Computed values

With PBEsol, we obtain for LiPtAl2 (Fm-3m) a bulk resistivity at room temperature of 6.3 μΩ·cm. Calculations on Ti2NbAl9 (Fmmm) with r²SCAN yield a λ of 0.151 and a mean free path of electrons at 300 K of 15.57 nm. With HSE06, we obtain for Mg5S3SeTe (No. 44) (external pressure of 1 GPa) a calculated smallest direct gap of 2.887 eV. Calculations on Mg2Si (Fm-3m) with PBEsol (remark: without LO-TO splitting) yield a maximum zone-center phonon frequency (no LO-TO splitting) of 281 cm⁻¹. Measurements on it find a highest zone-centre phonon of 266.9 cm⁻¹ (300 K, infrared-active TO mode). With PBEsol, we obtain for V2Pt3Zn (No. 123) (under uniaxial strain of +1.5% in the [001] direction) a lowest zone-centre optic mode frequency (negative when imaginary) of 63.56 cm⁻¹. With PBEsol, we obtain for Ag2SiS3 (Cc) (at 6 GPa) (remark: without LO-TO splitting) a maximum zone-center phonon frequency (no LO-TO splitting) of 601 cm⁻¹. Calculations on LiSr2AgP2 (P-6m2) with BEEF-vdW yield an enthalpy of formation of -0.89 eV per atom. With OFR2, we obtain for MgMnPt4Au2N2 (No. 139) (remark: not the ground state) an average volume per atom of 14.0 A^3/atom. Calculations on L12 TiIr3 (Pm-3m) (+2% biaxial strain in the (001) plane, other dimensions held) with LDA yield a DOS within ~0.2 eV of E_F of 0.691 states/eV per atom, a mean carrier speed at the Fermi energy of 4.838 10⁵ m/s, an E_strain of 24.88 meV/atom and an average in-plane normal stress (+ tensile, − compressive) of 13.71 GPa. Calculations on InAl2As2P (No. 6) with r²SCAN yield a lowest zone-centre optic mode frequency (negative when imaginary) of 56.26 cm⁻¹. With PBEsol, we obtain for Ti3Fe6InGa2 (Immm) an average distance from Ga to its 8 nearest neighbors of 2.497 Å. Calculations on AgSn2 (No. 225) with r²SCAN yield an enthalpy of formation of 0.13 eV per atom. Calculations on wurtzite CdSe (No. 186) (biaxially strained by -0.5% in the (11-20) plane) with PBEsol+D3(BJ) yield an E_strain of 0.321 meV/atom and an average in-plane normal stress (+ tensile, − compressive) of -0.325 GPa. Calculations on MoO2I2 (No. 15) (external pressure of 4 GPa) with HSE06 yield a calculated VBM–CBM gap of 0.00 eV. With OFR2, we obtain for ZrNiCu4 (F-43m) an enthalpy of formation of -0.17 eV per atom. Calculations on CsZn4P3 (P4/mmm) (+1.2% uniaxial strain along [001]) with HSEsol yield a calculated VBM–CBM gap of 0.87 eV. Calculations on TiMoSSe3 (No. 156) (biaxially strained by +0.8% in the (0001) plane) with rVV10 yield an average volume per atom of 21.5 A^3/atom. Calculations on LaYO3 (No. 11) (lattice parameters set to LaScO3 values) with HSE06 yield a calculated VBM–CBM gap of 4.63 eV. With LDA, we obtain for RbIrS2 (No. 166) an average volume per atom of 20.0 A^3/atom. Calculations on TiIrRh2 (No. 123) with HSEsol yield a DOS within ~0.4 eV of E_F of 0.567 states/eV per atom. Calculations on NbS2 (No. 166) (-1.5% (0001) biaxial strain, out-of-plane dimension fixed) with rVV10 yield a DOS within ~0.2 eV of E_F of 0.601 states/eV per atom, a mean carrier speed at the Fermi energy of 4.318 10⁵ m/s, an E_strain of 4.946 meV/atom and an average in-plane normal stress (+ tensile, − compressive) of -2.737 GPa. With PBEsol, we obtain for Cu3PtNi2 (No. 156) a bulk elastic modulus of 206 GPa. With r²SCAN-L, we obtain for TiNbCAs (No. 187) a DOS within ~0.2 eV of E_F of 0.286 states/eV per atom. With HSEsol, we obtain for ordered Mg0.5Hg0.5O (No. 166) (external pressure of 16 GPa) a calculated smallest direct gap of 3.302 eV. Calculations on beta-cristobalite-type GeO2 (No. 122) (under uniaxial strain of -1.2% in the [001] direction) with PET-MAD-S 1.6+D3(BJ) (machine-learned potential) yield an E_strain of 0.223 meV/atom and a uniaxial tensile stress (negative in compression) of -0.373 GPa. Calculations on WNi2Ag (No. 123) with PBEsol yield an enthalpy of formation of 0.08 eV per atom. With PBEsol, we obtain for Al3NAs2 (No. 119) (biaxially strained by +4.5% in the (001) plane) a calculated VBM–CBM gap of 0.82 eV. With HSE12s, we obtain for Ti3Au (No. 123) (biaxially strained by +2% in the (001) plane) a calculated VBM–CBM gap of 0.00 eV. In experiments on unstrained Ti3Au (A15, Pm-3n), the band gap is 0 eV (a metal, no gap). With PBEsol, we obtain for TiMo7 (No. 123) an average volume per atom of 15.3 A^3/atom. With BEEF-vdW, we obtain for ScIrFeGa (F-43m) an elastic constant C12 of 127.9 GPa, an elastic constant C44 of 81.04 GPa, a maximum local spin moment of 1.016 Bohr magnetons, a Poisson's ratio (Hill) of 0.323, a longitudinal wave velocity of the polycrystalline aggregate of 4.853 km s⁻¹ and a polycrystalline transverse sound velocity of 2.483 km s⁻¹. Calculations on In3Al3NP5 (P3m1) (+1% uniaxial strain along [1-100]) with CHGNet 0.3.0 (machine-learned potential) yield an average volume per atom of 21.6 A^3/atom. Calculations on SrCaZn4Bi4 (No. 12) with rMS-RPBEl (remark: doubtful: it includes the strain energy of another functional's geometry) yield an enthalpy of formation of -0.27 eV per atom.